crystal; symmetry; case; lab value; functional; remark; result
tetragonal ordered Ba0.5Sr0.5Se0.75Te0.25; I4/mmm, #139; under an applied pressure of 8 GPa; -; B1WC; -; computed direct gap E_g,dir 2.217 eV
monoclinic PdSnSe4; C2/m, #12; C2/m symmetry prior to optimization; -; rVV10; -; lowest Γ-point phonon frequency excluding acoustic modes (imaginary reported as negative) 74.16 cm⁻¹
orthorhombic USSe; Pnma, #62; uniaxially strained by +0.5% along [100]; -; r²SCAN; -; volume 22.4 Å³ per atom
trigonal Sc3Au2Cu; P-3m1, #164; -; -; HSE06; -; ΔE_f -0.68 eV atom⁻¹
trigonal ordered Zn0.375Hg0.625Se0.5Te0.5; P3m1, #156; Cm ordering, 50% unlike pairs; -; r²SCAN; -; "density 7.031 g/cm3; avg. NN distance r_NN 2.592 Å; a 8.773 Å; c lattice constant 7.176 Å"
tetragonal ordered Hf0.5Ti0.5PdGe2; P4mm, #99; -; -; r²SCAN; -; ΔE_f -0.48 eV atom⁻¹
orthorhombic WIrCo2; Cmcm, #63; biaxially strained by -0.8% in the (010) plane; -; PBEsol; -; "longest center-to-vertex distance in the W coordination polyhedron 2.685 Å; lattice strain Δd/d_0 of the (010) planes 0.598 %"
orthorhombic Pb3CdSSe3; Imm2, #44; uniaxially strained by +2% along [100]; -; r²SCAN; doubtful; m_e* 0.19 m0
trigonal strontium metatantalate (SrTa2O6); P-31m, #162; biaxially strained by -1.2% in the (10-10) plane; unstrained SrTa2O6 (orthorhombic, Pnma): band gap 4.4 eV; r2SCANh; -; computed band gap 5.81 eV
tetragonal Fe4CoSb4; I4/m, #87; -; -; SOGGA; -; "average DOS within approximately ±0.2 eV of the Fermi level 0.909 states/eV per atom; spin polarisation of the electronic states near the Fermi level -43.67 %; max. atomic spin moment m_s 2.334 Bohr magnetons"
triclinic C8H10N2O6; P1, #1; uniaxially strained by +2.4% along [100]; unstrained C8H10N2O6 (P1): volume 9.63 Å³/atom (293 K, diffraction); r2SCAN+D3(BJ); -; volume 9.0 Å³ per atom
orthorhombic C6H2Br2N2O; P2_12_12_1, #19; under an applied pressure of 2 GPa; -; LDA; -; m_e* 3.38 m0
tetragonal ordered Ba1.5Ca0.5Ag2SeTeF2; I4mm, #107; -; -; SCAN+rVV10; -; computed direct gap E_g,dir 1.455 eV
Cd7BeS6Se2; P3m1; -; -; r²SCAN; -; volume 24.9 Å³ per atom
orthorhombic AlNb3; Immm, #71; -; -; r²SCAN; -; "average DOS within approximately ±0.2 eV of the Fermi level 0.911 states/eV per atom; ⟨v_F⟩ 3.478 10⁵ m/s"
tetragonal Sr2Ca2Bi2Se; I4/mmm, #139; under an applied pressure of 1 GPa; -; PET-OMAD-S (machine-learned potential); -; volume 33.9 Å³ per atom
tetragonal Fe4Co3; I4/mmm, #139; under an applied pressure of 16 GPa; -; PBEsol; -; relative volume variation -6.208 %
monoclinic BaVI4; P2/m, #10; -; -; PET-OMat-S+D3(BJ) (machine-learned potential); -; bulk modulus K 15 GPa
half-Heusler YNiSb; -; -; -; GW (G₀W₀@PBE); -; computed direct gap E_g,dir 1.604 eV
hexagonal bismuth monotelluride (BiTe); P6_3/mmc, #194; -; BiTe (P-3m1): formation enthalpy -34 kJ/mol (298 K, EMF of concentration cells); PET-OMAD-S (machine-learned potential); -; ΔE_f -0.07 eV atom⁻¹
tetragonal Cu2CoGeTe4; I-42m, #121; -; -; PBEsol; not the ground state; ΔE_f 0.00 eV atom⁻¹
tetragonal Ta2V; I4/mmm, #139; -; -; MS-PBEl; -; "average DOS within approximately ±0.2 eV of the Fermi level 1.508 states/eV per atom; ⟨v_F⟩ 4.069 10⁵ m/s"
monoclinic Sc3InGa2Al4Sb10; C2, #5; -; -; r²SCAN; -; volume 31.8 Å³ per atom
pyrochlore Lu2V2O7; -; FM spin arrangement; -; WC; doubtful: it includes the strain energy of another functional's geometry; ΔE_f -2.93 eV atom⁻¹